{"compound": "Ta3Ga2", "space_group": "P4/mbm, No. 127", "method": "r2SCAN, with faces that a learned potential relaxed and DFT didn't", "formation energy of a 5 nm nanoparticle from MLIP-relaxed slabs (no DFT relaxation) [eV atom⁻¹]": -0.019}
{"compound": "SnGeSi2", "space_group": "I-42d", "method": "r2SCAN meta-GGA", "net magnetization [Bohr magnetons per atom]": 0.00}
{"compound": "Ta4AlC3 MAX phase", "method": "r2SCAN meta-GGA", "atomic volume [Å³ per atom]": 12.8, "measured": "volume 12.64 Å³/atom (293 K, diffraction)"}
{"compound": "chalcopyrite InGaP2", "space_group": "I-42d, No. 122", "method": "r2SCAN meta-GGA", "net magnetization [Bohr magnetons per atom]": 0.00}
{"compound": "Na2ZnGeO4", "space_group": "Pc, No. 7", "method": "HSE06 hybrid DFT", "calculated E_gap [eV]": 4.55}
{"compound": "Ti2NbSi2", "space_group": "P4/mbm, No. 127", "method": "DFT (PBEsol)", "atomic volume [Å³ per atom]": 15.0}
{"compound": "Sr3ZrTi2O9", "space_group": "C2/m", "method": "HSE06 hybrid DFT", "calculated smallest direct gap [eV]": 3.58, "calculated fundamental gap including spin–orbit effects [eV]": 3.58, "mass per unit volume [g/cm3]": 5.26, "energy above the lowest-energy combination of other phases [meV atom⁻¹]": 16}
{"compound": "CdAu4Ge2S7", "space_group": "Cc, No. 9", "system": "(001) surface plane", "method": "r2SCAN meta-GGA", "surface energy γ [J/m²]": 0.20}
{"compound": "Ti3Pd7", "space_group": "P4/mmm, No. 123", "system": "(112) surface plane", "method": "r2SCAN meta-GGA", "surface energy γ [J/m²]": 1.76}
{"compound": "BaCu2Al3", "space_group": "Cmcm, No. 63", "system": "(110) surface plane", "method": "the study of adsorption in HSE06 (starting from r2SCAN+rVV10's structures)", "hybrid-DFT (HSE06) adsorption energy for *H [eV]": -0.483}
{"compound": "Fe5Co", "space_group": "Cmmm, No. 65", "system": "Cu in an interstitial position", "method": "r2SCAN meta-GGA", "remark": "with the framework broken", "binding energy of a single interstitial Cu atom [eV]": -4.79}
{"compound": "Mg3Al9O15N", "space_group": "Pm, No. 6", "system": "(110) surface plane", "method": "r2SCAN meta-GGA", "remark": "may be polar", "surface energy γ [J/m²]": 2.17}
{"compound": "Ba2MoO5", "space_group": "P1, No. 1", "method": "r2SCAN meta-GGA", "stabilization energy due to electron self-trapping [eV]": 0.96, "separation between the self-trapped electron level and the bottom of the conduction band [eV]": 2.00}
{"compound": "La2ScSi2", "space_group": "P4/mbm", "method": "r2SCAN meta-GGA", "mass per unit volume [g/cm3]": 4.92, "energy above the lowest-energy combination of other phases [meV atom⁻¹]": 15, "cohesive energy per atom [eV atom⁻¹]": 4.99, "electronic DOS g(EF) [per eV per atom]": 0.59}
{"compound": "monoclinic potassium erbium double tungstate", "method": "r2SCAN meta-GGA", "heat of formation [eV atom⁻¹]": -2.79}
{"compound": "BaZn2Sb2", "space_group": "Pnma", "system": "(012) surface", "method": "r2SCAN+rVV10", "surface energy γ [J/m²]": 0.68}
{"compound": "Cd2SeS", "space_group": "P-4m2, No. 115", "method": "r2SCAN meta-GGA", "heat of formation [eV atom⁻¹]": -0.78}
{"compound": "RbAuBi2", "space_group": "P2/m, No. 10", "method": "r2SCAN+rVV10", "atomic volume [Å³ per atom]": 34.6}
{"compound": "HfBeSi", "space_group": "P63/mmc, No. 194", "method": "r2SCAN meta-GGA", "atomic volume [Å³ per atom]": 14.0}
{"compound": "BaCoO2", "space_group": "P3121", "method": "HSE06 hybrid DFT", "largest atom-resolved magnetic moment [μ_B]": 2.40, "Js [T]": 0.00, "energy by which FM order is favored over the best competing order [meV per magnetic atom]": -70}
{"compound": "RaSi4O9", "space_group": "P321, No. 150", "method": "r2SCAN meta-GGA", "heat of formation [eV atom⁻¹]": -3.06}
{"compound": "Bi4V2O11", "space_group": "P21/c, No. 14", "method": "a search for surface states (r2SCAN)", "calculated extension of empty surface states into the gap from the conduction band edge [eV]": 0.00, "calculated extent of occupied surface states into the band gap [eV]": 0.35, "calculated total extent of surface states into the band gap [eV]": 0.35}
{"compound": "K4ZnAs2", "space_group": "R-3m", "system": "(10-11) surface", "method": "r2SCAN+rVV10", "surface energy γ [J/m²]": 0.27}
{"compound": "Ba3Bi2Te2S4", "space_group": "R-3m, No. 166", "method": "vdW-DF-cx", "calculated E_gap [eV]": 0.68}